Calculated properties

## monoclinic Ta2NbWO8 [P2/m, monoclinic]
PBE results
density: 8.966 g/cm³
mean distance to the nearest neighbour: 2.021 Å

## Pb2NbSnO6 [Pmm2]
PBE results
density: 7.285 g/cm³
mean distance to the nearest neighbour: 2.057 Å
lattice constant a: 3.959 Å
lattice constant b: 8.073 Å
lattice constant c: 5.150 Å
mean distance from the Nb site to its 5 nearest neighbours: 1.963 Å

## B20 MnSi [P2_13, cubic], under uniaxial strain of +1.2% in the [110] direction
PBEsol results
density: 6.126 g/cm³
mean distance to the nearest neighbour: 2.264 Å
shortest distance from Si to its first shell of neighbours: 2.256 Å
longest distance from Si to its first shell of neighbours: 2.796 Å
mean transverse strain: -0.259 %
experimental value: unstrained MnSi (cubic, P213): density 5.98 g/cm³

## Ni5Zn2Al3 [P4/mmm]
PBE results
density: 6.918 g/cm³
mean distance to the nearest neighbour: 2.494 Å
lattice constant a: 2.865 Å
lattice constant c: 14.78 Å
mean distance from the Zn site to its 8 nearest neighbours: 2.527 Å

## fluorite-type AuGa2
PBEsol results
density: 9.915 g/cm³
mean distance to the nearest neighbour: 2.635 Å
lattice constant a: 6.085 Å
mean distance from the Ga site to its 4 nearest neighbours: 2.635 Å
experimental value: a = 6.055 Å (4.2 K)

## orthorhombic ordered Hf0.5Ti0.5Si [Pmmm, orthorhombic]
PBEsol results
density: 7.540 g/cm³
mean distance to the nearest neighbour: 2.679 Å
lattice constant a: 3.738 Å
lattice constant b: 3.839 Å
lattice constant c: 4.336 Å
mean distance from the Hf site to its 12 nearest neighbours: 2.812 Å

## rhombohedral NaCuCl2 [R-3m, rhombohedral]
r²SCAN results
density: 3.476 g/cm³
mean distance to the nearest neighbour: 2.618 Å
lattice constant a: 3.776 Å
lattice constant c: 18.27 Å
mean distance from the Cl site to its 6 nearest neighbours: 2.662 Å

## cubic Cr6CdGe [Pm-3, cubic], biaxially strained by -0.8% in the (001) plane
PBEsol results
density: 8.401 g/cm³
mean distance to the nearest neighbour: 2.220 Å
shortest distance from Cr to its first shell of neighbours: 2.082 Å
longest distance from Cr to its first shell of neighbours: 2.116 Å
strain normal to the (001) plane: 0.528 %

## cubic BaSrZrSnO6 [F-43m, cubic], biaxially strained by +1.2% in the (001) plane
PBEsol results
density: 6.174 g/cm³
mean distance to the nearest neighbour: 2.235 Å
shortest distance from O to its first shell of neighbours: 2.040 Å
longest distance from O to its first shell of neighbours: 2.092 Å
strain normal to the (001) plane: -0.655 %

## trigonal GaAlNAs [P3m1, trigonal]
PBEsol results
density: 4.799 g/cm³
mean distance to the nearest neighbour: 2.084 Å
lattice constant a: 3.520 Å
lattice constant c: 5.985 Å
mean distance from the As site to its 4 nearest neighbours: 2.363 Å

## orthorhombic ScSn2BiO6 [Imm2, orthorhombic]
PBE results
density: 6.338 g/cm³
mean distance to the nearest neighbour: 2.085 Å
lattice constant a: 5.973 Å
lattice constant b: 8.248 Å
lattice constant c: 6.247 Å
mean distance from the Sn site to its 3 nearest neighbours: 2.291 Å

## tetragonal TlGaSeTe [P4/mbm, tetragonal]
PBE results
density: 6.628 g/cm³
mean distance to the nearest neighbour: 2.725 Å
lattice constant a: 8.453 Å
lattice constant c: 6.742 Å

## tetragonal LiBe2SnGe [P4/nmm, tetragonal]
PBE results
density: 4.366 g/cm³
mean distance to the nearest neighbour: 2.539 Å
lattice constant a: 3.882 Å
lattice constant c: 10.92 Å
mean distance from the Sn site to its 5 nearest neighbours: 2.507 Å

## ZrW3Si8 [Cm]
PBEsol results
density: 8.352 g/cm³
mean distance to the nearest neighbour: 2.513 Å
lattice constant a: 6.680 Å
lattice constant b: 7.555 Å
lattice constant c: 7.029 Å
β of the conventional cell: 103.5 °

## rhombohedral ZrGeSi2O8 [R3m, rhombohedral]
PBE results
density: 2.255 g/cm³
mean distance to the nearest neighbour: 1.660 Å
lattice constant a: 5.608 Å
lattice constant c: 28.22 Å
mean distance from the Zr site to its 4 nearest neighbours: 1.936 Å

## SrSnO3 [Imma]
r²SCAN results
density: 6.334 g/cm³
mean distance to the nearest neighbour: 2.149 Å
lattice constant a: 5.727 Å
lattice constant b: 8.065 Å
lattice constant c: 5.774 Å
shortest distance from Sn to another atom: 2.059 Å
experimental value: SrSnO3 (perovskite, Pnma): density 6.434 g/cm³ (from unit-cell volume)

## rhombohedral ordered HgSe0.5Te0.5 [R3m, rhombohedral]
r²SCAN results
density: 7.762 g/cm³
mean distance to the nearest neighbour: 2.719 Å
lattice constant a: 4.516 Å
lattice constant c: 22.09 Å
mean distance from the Hg site to its 4 nearest neighbours: 2.765 Å

## orthorhombic InAlNSb [Pmm2, orthorhombic]
PBEsol results
density: 5.579 g/cm³
mean distance to the nearest neighbour: 2.182 Å
lattice constant a: 3.182 Å
lattice constant b: 4.302 Å
lattice constant c: 6.035 Å
mean distance from the In site to its 2 nearest neighbours: 2.298 Å

## InB7N4P4 [Pmm2]
PBE+D3(BJ) results
density: 3.012 g/cm³
mean distance to the nearest neighbour: 1.607 Å
lattice constant a: 5.962 Å
lattice constant b: 6.585 Å
lattice constant c: 5.201 Å
mean distance from the In site to its 3 nearest neighbours: 2.078 Å

## bct Sn [I4/mmm, tetragonal], optimized from an Immm cell
PBEsol results
density: 7.501 g/cm³
mean distance to the nearest neighbour: 3.261 Å
lattice constant a: 3.947 Å
lattice constant c: 3.374 Å
shortest distance from Sn to another atom: 3.261 Å
experimental value: a = 3.182, c = 5.831 Å (diffraction); Sn (white, I41/amd): density 7298 kg/m³ (293 K)

## half-Heusler TiNiSi
PBE results
density: 5.158 g/cm³
mean distance to the nearest neighbour: 2.415 Å
lattice constant a: 5.576 Å
mean distance from the Ti site to its 4 nearest neighbours: 2.415 Å

## orthorhombic TaSi2CGe2 [Imm2, orthorhombic]
PBEsol results
density: 6.242 g/cm³
mean distance to the nearest neighbour: 2.167 Å
lattice constant a: 3.081 Å
lattice constant b: 3.887 Å
lattice constant c: 17.52 Å
mean distance from the Ta site to its 2 nearest neighbours: 2.093 Å

## orthorhombic ordered Ta0.75Nb0.25Si [Pmmm, orthorhombic]
PBE results
density: 9.101 g/cm³
mean distance to the nearest neighbour: 2.571 Å
lattice constant a: 3.639 Å
lattice constant b: 5.154 Å
lattice constant c: 7.277 Å
mean distance from the Si site to its 6 nearest neighbours: 2.574 Å

## orthorhombic CSiO4 [Cmmm, orthorhombic]
PBE results
density: 3.488 g/cm³
mean distance to the nearest neighbour: 1.619 Å
lattice constant b: 6.636 Å
lattice constant c: 2.394 Å
mean distance from the C site to its 6 nearest neighbours: 1.766 Å

## trigonal ordered In0.5Ga0.5N [P3m1, trigonal]
PBEsol results
density: 6.586 g/cm³
mean distance to the nearest neighbour: 1.993 Å
lattice constant a: 3.354 Å
lattice constant c: 5.500 Å
mean distance from the Ga site to its 4 nearest neighbours: 1.998 Å

## rhombohedral V3AlO6 [R3, rhombohedral]
PBE results
density: 2.293 g/cm³
mean distance to the nearest neighbour: 1.746 Å
lattice constant a: 5.888 Å
lattice constant c: 19.95 Å
mean distance from the Al site to its 3 nearest neighbours: 1.792 Å

## antiperovskite Cu3PdN, biaxially strained by +1.5% in the (110) plane
PBE results
density: 8.648 g/cm³
mean distance to the nearest neighbour: 2.104 Å
shortest distance from N to its first shell of neighbours: 1.945 Å
longest distance from N to its first shell of neighbours: 1.974 Å
strain normal to the (110) plane: -1.466 %

## rhombohedral ordered MnSi0.25Ge0.75 [R3, rhombohedral], biaxially strained by -3% in the (11-20) plane
PBE results
remark: doubtful: the run may have ended in a false, metastable or unconverged electronic or spin state
density: 7.865 g/cm³
mean distance to the nearest neighbour: 2.338 Å
shortest distance from Ge to its first shell of neighbours: 2.336 Å
longest distance from Ge to its first shell of neighbours: 2.935 Å
strain normal to the (11-20) plane: 0.142 %

## orthorhombic Ge2ZrHfO6 [Pmm2, orthorhombic]
PBEsol results
density: 6.203 g/cm³
mean distance to the nearest neighbour: 2.045 Å
lattice constant a: 3.992 Å
lattice constant b: 7.986 Å
lattice constant c: 4.291 Å
mean distance from the Hf site to its first shell of neighbours: 1.914 Å

## HfGe3O8 [Cmmm]
PBE results
density: 6.899 g/cm³
mean distance to the nearest neighbour: 1.935 Å
lattice constant a: 6.419 Å
lattice constant b: 6.540 Å
lattice constant c: 6.013 Å
mean distance from the Ge site to its 6 nearest neighbours: 1.938 Å

## InAl4Sb5 [R3m]
PBEsol results
density: 4.551 g/cm³
mean distance to the nearest neighbour: 2.681 Å
lattice constant a: 4.411 Å
lattice constant c: 54.02 Å
mean distance from the Al site to its 4 nearest neighbours: 2.684 Å

## Hf3N4 [Fd-3m]
LDA results
density: 11.01 g/cm³
mean distance from the Hf site to its first shell of neighbours: 2.139 Å
experimental value: Hf3N4 (cubic (c-Hf3N4), I-43d): density 13.06 g/cm³